Simulation summary

When LiSc2Ag (Fm-3m) is calculated with PBE, the ΔEf is -0.09 eV/atom.
When Ca2AgSi3 (Fmmm) is calculated with PBE, the total magnetic moment per atom is 0.00 Bohr magnetons per atom.
When Cs8Se3 (Pm-3m) is calculated with r2SCAN+rVV10, the total magnetic moment per atom is 0.00 Bohr magnetons per atom.
We ran PBEsol, Reuss's bound at 300 K on LiGeBO4 (I-4) and found that its PBEsol-calculated K_Reuss at room temperature is 87 GPa.
When Ti4GaC3 MAX phase is calculated with r²SCAN, the total magnetic moment per atom is 0.00 Bohr magnetons per atom.
We ran r2SCAN+rVV10 on Na3UCl7 (P63mc) and found that its ρ_calc is 3.39 g/cm^3, its E_compound − E_competing phases is 52 meV/atom and its E_coh per atom is 3.81 eV/atom.
When RbGd3O4F2 (P-3m1) is calculated with r2SCAN+rVV10, the V/N is 15.4 Å^3/atom.
When SrLu2ZnO5 (I4/mcm) is calculated with r²SCAN, the V/N is 12.5 Å^3/atom.
When AgMgF5 (C2/c) is calculated with r²SCAN, the average voltage vs. Li down to 1.5 V is 4.79 V, the lithium storage capacity with a lower cutoff voltage of 1.5 V is 354 mAh/g and the relative volume change upon reaction with lithium down to 1.5 V is 4 %.
When NaAlS2 (P41212) is calculated with r²SCAN, the total magnetic moment per atom is 0.00 Bohr magnetons per atom.
When CaFeO2 (P4/mmm) is measured, the volume is 12.69 Å³/atom (diffraction). When distorted infinite-layer CaFeO2 is calculated with r²SCAN, the V/N is 12.5 Å^3/atom.
When NaEuAsS4 (Ama2) is calculated with r²SCAN, the total magnetic moment per atom is 0.00 Bohr magnetons per atom.